Calculated properties

## LaIr3 (R-3m)
PET-OMATPES (a learned potential that was trained on r2SCAN), at its own relaxed structure and not DFT's results
formation energy: -0.60 eV/atom

## zabuyelite (lithium carbonate)
PET-MAD (a learned potential that was trained on r2SCAN), at its own relaxed structure and not DFT's results
formation energy: -2.03 eV/atom
experimental value: formation enthalpy = -1200 kJ/mol (thermochemical compilation)

## Na2Be4(B2O5)(BO3)2 (P1)
BEEF-vdW results
formation energy: -2.51 eV/atom

## BaSn5 (P6/mmm)
revPBE results
formation energy: -0.28 eV/atom

## zinc blende cadmium selenide
revPBE results
formation energy: -0.63 eV/atom
experimental value: CdSe (P63mc): formation enthalpy = -136 kJ/mol

## marcasite iron ditelluride (Pnnm)
HSE06+D3 results
formation energy: -0.15 eV/atom
experimental value: formation enthalpy = -17.2 kcal/mol (298 K)

## Ag2In2GeSe6 (Cc)
RPBE results
formation energy: -0.35 eV/atom

## Sr2SnS3F2 (Pnma)
r2SCAN+D4 results
formation energy: -2.45 eV/atom